Computed values

Within MACE-MPA-0 (machine-learned potential), wurtzite CuI is found to have a cell volume per atom of 28.2 A^3/atom. As measured, it has a volume of 28.51 Å³/atom (diffraction). rock-salt AgCl in Fm-3m was studied in PET-OMAD-S (machine-learned potential), where its cell volume per atom equals 20.2 A^3/atom. Measurements on it find a volume of 21.33 Å³/atom (diffraction). Within PBE+D3(BJ), hexagonal WHfS$_{2}$Te$_{2}$ in P$\bar{6}$m2 is found to have a cell volume per atom of 21.3 A^3/atom. Within DFT (PBE), tetragonal Sc$_{2}$PBr in P4/mmm is found to have a cell volume per atom of 18.9 A^3/atom. tetragonal NaH$_{2}$N in I$\bar{4}$ (at 2 GPa) was studied in optB88-vdW, where its cell volume per atom equals 11.0 A^3/atom. When NaH2N (Fddd) at ambient pressure is measured, the volume is 11.79 Å³/atom (diffraction). Within PBE+D3, 1T-SnSe$_{2}$ in P$\bar{3}$m1 is found to have a cell volume per atom of 26.6 A^3/atom. As measured, it has a volume of 25.74 Å³/atom (diffraction). cubic Si$_{3}$P$_{4}$ in I$\bar{4}$3d was studied in DFT (PBE), where its cell volume per atom equals 18.8 A^3/atom. Within AM05, SrCd2S3 in Cmmm is found to have a cell volume per atom of 25.4 A^3/atom. cubic KCdF$_{3}$ was studied in PBEsol+D3(BJ), where its cell volume per atom equals 16.5 A^3/atom. In the lab, KCdF3 (Pnma) shows a volume of 16.13 Å³/atom (diffraction). rhombohedral BiAlO$_{3}$ in R3m (+0.5% equibiaxial strain in (0001)) was studied in DFT (LDA), where its cell volume per atom equals 10.7 A^3/atom. rhombohedral PbSn in R$\bar{3}$m (-1.5% equibiaxial strain in (10$\bar{1}$0)) was studied in DFT (PBEsol), where its cell volume per atom equals 28.4 A^3/atom. Within DFT (LDA), high quartz (SiO$_{2}$) (+1% equibiaxial strain in (10$\bar{1}$0)) is found to have a cell volume per atom of 13.5 A^3/atom. Measurements on unstrained SiO2 (P6222) find a volume of 13.23 Å³/atom (diffraction).